Formula	Space group	System	Method	Remark	Result	experimental value
Pt3Au2	P-3m1	+1% biaxial strain in the (11-20) plane	r2SCAN meta-GGA	-	strain along the (11-20) plane normal -0.993 %	-
B₂CaO₆Zr	R-3c, rhombohedral	-	r2SCAN+rVV10	-	cell volume per atom 11.3 Å3/atom	-
GaN₆Sc₂Y₃	C2/m, monoclinic	-	OFR2	doubtful: it includes the strain energy of another functional's geometry	ΔH_f -1.64 eV per atom	-
In4NPAs2	R3m	+2% uniaxial strain along [1-100]	HISS	-	N(E) within ~0.2 eV of E_F 0.028 states/eV per atom; E_strain 2.188 meV/atom; tension-positive uniaxial stress 1.466 GPa	-
D022 Ni₃W	-	-	DFT (PBEsol)	without LO-TO splitting	ω_max(Γ) 269 cm^-1	-
AlIrMo₄Nb₂	Pm, monoclinic	-	r2SCAN meta-GGA	doubtful	electrical resistivity at 300 K 202.5 μΩ cm	-
As₂Nb₃SiZr₃	P-62m, hexagonal	-	SevenNet-0 (machine-learned potential)	without LO-TO splitting	ω_max(Γ) 354 cm^-1	-
AlMgY	Imma, orthorhombic	-	OFR2	-	N(E) within ~0.2 eV of E_F 0.761 states/eV per atom	-
AgAl₃As₂Te₂	P-4m2, tetragonal	-1.6% biaxial strain in the (100) plane	DFT (PBEsol)	doubtful	static dielectric constant 11.3	-
Cu₃In₃S₅Se	P31m, trigonal	-	DFT (PBEsol)	-	lowest ω_opt(Γ) (< 0 if imaginary) 39.48 cm^-1	-
Rb3Li2I5	Immm	-	r2SCAN meta-GGA	-	⟨d_NN⟩ 3.199 Å; average Rb-site bond length (8 nearest neighbors) 3.843 Å	-
GeSi3	I-42d	+3% uniaxial strain along [100]	HSE06 hybrid DFT	without LO-TO splitting	ω_max(Γ) 500 cm^-1	Si0.75Ge0.25 (diamond-type random alloy, Fd-3m): highest zone-centre phonon = 502 cm⁻¹ (film, 300 K, Raman scattering)
NbPt₃	Pm-3m, cubic	-	HSE06 hybrid DFT	-	cell volume per atom 15.5 Å3/atom	NbPt3 (P21/m): volume = 15.35 Å³/atom (diffraction)
chalcopyrite copper aluminium disulphide	-	-	HISS	-	cell volume per atom 18.5 Å3/atom	volume = 18.57 Å³/atom (diffraction)
AsCa₄ClSSe	I-4m2, tetragonal	-	DFT (PBEsol)	-	lowest ω_opt(Γ) (< 0 if imaginary) 89.75 cm^-1	-
MoAl2	Cmmm	-	DFT (PBEsol)	-	lowest ω_opt(Γ) (< 0 if imaginary) 140.1 cm^-1	-
ordered Cd₀.₂Zn₀.₈S	R3m, rhombohedral	-	PET-OMAD-S (machine-learned potential)	-	elastic stiffness coefficient c44 24.93 GPa; Poisson's ratio (Hill) 0.320; v_L (polycrystal) 5.015 km s⁻¹; transverse wave speed c_T in a polycrystalline solid 2.578 km s⁻¹; θ_D^el 315.4 K	-
CuS₃SnY	Ama2, orthorhombic	-	DFT (PBEsol)	-	mean high-frequency relative permittivity 10.26; zero-frequency electronic refractive index (directional average) 3.203	-
AsGa₄N₃	P3m1, trigonal	-	DFT (PBEsol)	-	cell volume per atom 13.7 Å3/atom	-
AgAuInY	F-43m, cubic	-	DFT-LDA	-	N(E) within ~0.2 eV of E_F 0.350 states/eV per atom; Hill shear modulus 29.36 GPa; Young's modulus (Voigt–Reuss–Hill average) 80.91 GPa; elastic stiffness coefficient c11 129.2 GPa; elastic stiffness coefficient c12 101.2 GPa; elastic stiffness coefficient c44 47.98 GPa	-
AuBa₂	Fm-3m, cubic	-	SevenNet-0 (machine-learned potential)	-	cell volume per atom 44.3 Å3/atom	-
AgGa₂LiTe₄	I-4, tetragonal	-	SG4	-	hole conductivity effective mass (directional harmonic mean) 0.254 m₀	-
gamma-titanium monoaluminide	P4/mmm, tetragonal	-	PET-OMAD-S (machine-learned potential)	-	cell volume per atom 15.8 Å3/atom	-
NiV	P2₁/m, monoclinic	+1.6% uniaxial strain along [010]	DFT (PBEsol)	-	N(E) within ~0.2 eV of E_F 1.230 states/eV per atom; Fermi-surface average of v_F 2.482 10⁵ m/s; E_strain 2.957 meV/atom; tension-positive uniaxial stress 4.985 GPa	-